First-principles data

- Ta₄V₅ (I4/mmm, no. 139): PET-OMAD-S (machine-learned potential) volume 15.1 Å³/atom
- C6H9N3S2 (P21), -2.4% biaxial strain in the (001) plane: HSE12 theoretical smallest direct gap 3.134 eV, hole mass (harmonic mean over directions) 2.604 m_e
- NbTe (P6₃/mmc, no. 194): DFT (PBEsol) elastic Debye temperature 336.6 K
- RbKAgSb (P-6m2, no. 187): SevenNet-l3i5 (machine-learned potential) lowest optical phonon at the zone centre (negative if imaginary) 30.18 cm⁻¹
- CrPTe₃ (C2/m, no. 12): rev-vdW-DF2 lattice constant a 6.862 Å, lattice constant b 11.73 Å, lattice constant c 7.084 Å, density 5.736 g/cm³, mean distance to the nearest neighbour 2.570 Å, β of the conventional cell 108.9 °
- Hf₂Mn₃Ir (R-3m, no. 166), up-up-down spin configuration: DFT-LDA (remark: doubtful: it includes the strain energy of another functional's geometry) energy relative to the parallel start 20.00 meV per Mn atom
- CaSi₂ (P4₃32, no. 212): r2SCAN meta-GGA (remark: without LO-TO splitting) highest zone-center phonon frequency 457 cm-1; vs measured: CaSi2 (layered Zintl phase, R-3m): highest zone-centre phonon = 415 cm⁻¹ (powder, Raman spectroscopy)
- Gd₃SbO₃ (C2/m, no. 12), P = 5 GPa: HSE06 hybrid DFT (remark: not the ground state) largest spin moment on one atom 6.926 μB